First-principles data

formula & space group & system & method & remark & result & experimental value \\
\hline
Hf2SnPbO8 & C2 & - & r2SCAN & - & Sn–neighbour distance averaged over the 6 closest atoms 2.110 Å; Pb–neighbour distance averaged over the 6 closest atoms 2.209 Å & - \\
trigonal YScCSe & P3̄m1, no. 164 & - & PET-MAD-S 1.6 (machine-learned potential) & - & bulk modulus K 99 GPa & - \\
hexagonal LiTiNO & P6̄m2, no. 187 & - & PBEsol & - & atomic volume 9.9 A^3/atom & - \\
trigonal Sn₅C & P3m1, no. 156 & - & PBEsol & - & ρλ figure of merit for c-axis transport 62.04 10⁻¹⁶ Ω m² & - \\
orthorhombic ordered Ga₀.₅Al₀.₅As₀.₅Sb₀.₅ & Pmm2, no. 25 & under biaxial strain of -1.6% in the (001) plane & rSCAN & - & atomic volume 25.5 A^3/atom & - \\
orthorhombic Al₂NP & Pmn2₁, no. 31 & under biaxial strain of +1.5% in the (001) plane & TPSS & - & computed Eg 0.28 eV & - \\
CoNiCuAl3 & P3m1 & -0.8% biaxial strain in the (11-20) plane & SevenNet-0 (machine-learned potential) & - & atomic volume 12.1 A^3/atom & - \\
ScAl5N6 & P3m1 & - & LAK & - & electron effective mass 1.01 mₑ & - \\
rock-salt ZrN & Fm3̄m, no. 225 & - & TM & - & atomic volume 12.0 A^3/atom & volume = 11.99 Å³/atom (diffraction) \\
orthorhombic ordered Mg₀.₇₅Cd₀.₂₅O & Pmmm, no. 47 & uniaxially strained by +1.5% along [100], zero transverse strain & DD-RSH-CAM & - & computed Eg 4.93 eV & - \\
zincite (ZnO) & - & under biaxial strain of -3% in the (101̄0) plane & Tersoff (force field) & - & atomic volume 11.6 A^3/atom & unstrained ZnO (P63mc): volume = 11.80 Å³/atom (diffraction) \\
rhombohedral LiLuC₂O₆ & R3̄, no. 148 & ε_[0001] = +2.4%, uniaxial & r²SCAN+D4 & without LO-TO splitting & highest phonon wavenumber at q = 0 (without LO–TO splitting) 1446 cm⁻¹ & - \\